First-principles data

Compound; Symmetry; System; lab value; Method; Remark; Result
rutile F2Mn; -; neutral fluorine-site vacancy (V_F), calculated in a cell of 24 atoms; undoped F2Mn (rutile, P42/mnm): band gap 9.0 eV; AM05; -; "theoretical maximum bandgap in the neighbourhood of the Fermi energy 0.631 eV; theoretical occupied-unoccupied gap 0.230 eV"
CsCl-type CsI; -; -; band gap 6.3 eV (B2 (CsCl-type)); DFT (PBE); -; "theoretical maximum bandgap in the neighbourhood of the Fermi energy 3.668 eV; theoretical occupied-unoccupied gap 3.668 eV"
ordered Sn0.2Ge0.8Se0.2Te0.8; Cm, No. 8; neutral germanium-site vacancy (V_Ge) (site 4 of 4), calculated in a cell of 30 atoms; -; rVV10; -; "theoretical maximum bandgap in the neighbourhood of the Fermi energy 0.795 eV; theoretical occupied-unoccupied gap 0.000 eV"
AgLuO12V4; P-1, No. 2; neutral native vanadium interstitial, calculated in a cell of 36 atoms; -; B3LYP; doubtful; theoretical maximum bandgap in the neighbourhood of the Fermi energy 1.468 eV
ordered LiInSe0.5S1.5; C2, No. 5; neutral selenium-site vacancy (V_Se), calculated in a cell of 48 atoms; -; HSE06@PBE; -; "theoretical maximum bandgap in the neighbourhood of the Fermi energy 2.970 eV; theoretical occupied-unoccupied gap 2.970 eV"
SSeW; C2/m, No. 12; neutral sulfur-on-selenium antisite (S_Se) (site 1 of 2), calculated in a cell of 24 atoms; SSeW (P3m1): optical gap 1.84 eV (film, 1 layer, photoluminescence band centre); SCAN; -; "theoretical maximum bandgap in the neighbourhood of the Fermi energy 1.034 eV; theoretical occupied-unoccupied gap 1.034 eV"
2H-MoS2; P6_3/mmc, No. 194; +2% biaxial strain in the (0001) plane; -; HSE06@PBE; -; "theoretical maximum bandgap in the neighbourhood of the Fermi energy 1.180 eV; theoretical occupied-unoccupied gap 1.180 eV"
CSi; C2/m, No. 12; -; CSi (α, P63mc): band gap 3.0 eV (300 K); GFN1-xTB (tight binding); -; "theoretical maximum bandgap in the neighbourhood of the Fermi energy 0.775 eV; theoretical occupied-unoccupied gap 0.775 eV"
ordered WS1.5Se0.5; Pmm2, No. 25; neutral sulfur-on-selenium antisite (S_Se), calculated in a cell of 24 atoms; -; PBE+D3(BJ); -; "theoretical maximum bandgap in the neighbourhood of the Fermi energy 0.874 eV; theoretical occupied-unoccupied gap 0.874 eV"
rutile GeO2; P4_2/mnm, No. 136; -; band gap 4.6 eV (rutile, single crystal, spectroscopic ellipsometry); PBE0@PBE; -; "theoretical maximum bandgap in the neighbourhood of the Fermi energy 4.314 eV; theoretical occupied-unoccupied gap 4.314 eV"
Bi2Sb2Se3Te3; -; sheet; -; HSE03; -; "theoretical maximum bandgap in the neighbourhood of the Fermi energy 1.148 eV; theoretical occupied-unoccupied gap 1.148 eV"
ordered Ge0.25Si0.75; P3m1, No. 156; -; -; TPSS; -; "theoretical maximum bandgap in the neighbourhood of the Fermi energy 0.218 eV; theoretical occupied-unoccupied gap 0.218 eV"
AlO3Y; R32, No. 155; -; -; DFT-LDA; -; "theoretical maximum bandgap in the neighbourhood of the Fermi energy 4.053 eV; theoretical occupied-unoccupied gap 4.053 eV"
CO4Si; C222_1, No. 20; nitrogen at the oxygen position (N_O) (site 1 of 2), 12.5% N substitution; -; DFT (PBEsol); -; "theoretical maximum bandgap in the neighbourhood of the Fermi energy 4.771 eV; theoretical occupied-unoccupied gap 0.865 eV"
ordered In0.8Ga0.2P0.8As0.2; Cm, No. 8; neutral arsenic-on-phosphorus antisite (As_P) (site 1 of 4), calculated in a cell of 30 atoms; -; PBE0; -; "theoretical maximum bandgap in the neighbourhood of the Fermi energy 1.359 eV; theoretical occupied-unoccupied gap 1.359 eV"
GaO4YZn; R3m, No. 160; aluminum at the zinc position (Al_Zn), site fraction 1/4; -; DFT (PBEsol); -; "theoretical maximum bandgap in the neighbourhood of the Fermi energy 2.131 eV; theoretical occupied-unoccupied gap 0.000 eV"
ordered Hf0.5Zr0.5SiO4; I-4m2, No. 119; -; -; HSE06 hybrid DFT; -; "theoretical maximum bandgap in the neighbourhood of the Fermi energy 6.655 eV; theoretical occupied-unoccupied gap 6.655 eV"
ordered Sn1.5Ge1.5N4; Pm, No. 6; neutral tin-on-germanium antisite (Sn_Ge) (site 3 of 3), calculated in a cell of 28 atoms; -; PBE+D3; -; "theoretical maximum bandgap in the neighbourhood of the Fermi energy 0.730 eV; theoretical occupied-unoccupied gap 0.730 eV"
ordered Mg0.25Zn0.75O; P3m1, No. 156; neutral native zinc interstitial (Zn_i), calculated in a cell of 32 atoms; Mg0.25Zn0.75O (alloy, P63mc): band gap 3.83 eV (film, optical absorption); PBE+D3; -; "theoretical maximum bandgap in the neighbourhood of the Fermi energy 0.543 eV; theoretical occupied-unoccupied gap 0.297 eV"
ordered K0.5Li0.5Ta0.5Nb0.5O3; R3, No. 146; strontium at the potassium position (Sr_K), site fraction 1/4; -; r2SCAN meta-GGA; -; "theoretical maximum bandgap in the neighbourhood of the Fermi energy 2.848 eV; theoretical occupied-unoccupied gap 0.000 eV"
PtS6Sn2; P-3m1, No. 164; -; -; rev-vdW-DF2; -; "theoretical maximum bandgap in the neighbourhood of the Fermi energy 0.546 eV; theoretical occupied-unoccupied gap 0.546 eV"
cubic La2O3; Ia-3, No. 206; neutral lanthanum-site vacancy (V_La) (site 2 of 2), calculated in a cell of 40 atoms; La2O3 (C-form, Ia-3): optical gap 5.6 eV (film, onset of strong absorption, UV absorption edge); HSEsol; -; "theoretical maximum bandgap in the neighbourhood of the Fermi energy 4.520 eV; theoretical occupied-unoccupied gap 0.144 eV; M_tot per cell 3 Bohr magnetons; largest atomic spin magnetic moment 0.256 Bohr magnetons"
inverse spinel Ga2MgO4; Imma, No. 74; -; -; DFT (PBEsol); -; "theoretical maximum bandgap in the neighbourhood of the Fermi energy 2.652 eV; theoretical occupied-unoccupied gap 2.652 eV"
ordered Cd0.25Hg0.25Zn0.5S; R3m, No. 160; selenium at the sulfur position (Se_S) (next to 3 Hg and 1 Zn), site fraction 1/16; -; WC; -; "theoretical maximum bandgap in the neighbourhood of the Fermi energy 0.474 eV; theoretical occupied-unoccupied gap 0.474 eV"